Mo2C (Pbcn): calculated and measured properties

Formation energy
- calculated, LDA: -0.203 eV/atom
- calculated, PBE: -0.186 eV/atom
- calculated, r²SCAN+D4: -0.153 eV/atom
- calculated, HSE06: -0.132 eV/atom
- calculated, PBE0: -0.125 eV/atom
- calculated, PBEsol: -0.205 eV/atom
- calculated, PET-OMATPES (a learned potential that was trained on r²SCAN), at its own relaxed structure and not DFT's: -0.137 eV/atom
- calculated, revTPSS: -0.182 eV/atom
- calculated, rVV10: -0.061 eV/atom
- calculated, PET-MAD (a learned potential that was trained on r²SCAN), at its own relaxed structure and not DFT's: -0.123 eV/atom
- calculated, vdW-DF2: -0.007 eV/atom
- calculated, PET-OMat (a learned potential that was trained on PBE), at its own relaxed structure and not DFT's: -0.149 eV/atom
- calculated, BLYP: -0.073 eV/atom
- calculated, optB86b-vdW: -0.175 eV/atom
- lab: -52.3 kJ/mol, or -0.181 eV/atom (formation enthalpy, orthorhombic, 298 K)

Mean speed of sound
- calculated, r2SCAN: 4.63 km/s
- lab: 4.343 km/s (polycrystal, ultrasonic pulse-echo)

Poisson's ratio
- calculated, r2SCAN: 0.28
- lab: 0.264 (ultrasonic pulse-echo)